DFT results

compound  space group  experiment  method  result
monoclinic sodium antimony disulfide  -  band gap 1.73 eV (monoclinic, powder, 300 K, UV-Vis diffuse reflectance)  G0W0 with spin-orbit coupling  computed band-gap energy 1.73 eV
carbon tetrachloride (CCl4)  I-43m, cubic  -  r²SCAN+D4  computed band-gap energy 4.11 eV
NdNbO4  C2/c  volume 13.14 Å³/atom (diffraction)  r²SCAN  V/N 13.4 Å3/atom
magnesium thiogallate (MgGa2S4)  R-3m, rhombohedral  -  HSE06  computed band-gap energy 2.29 eV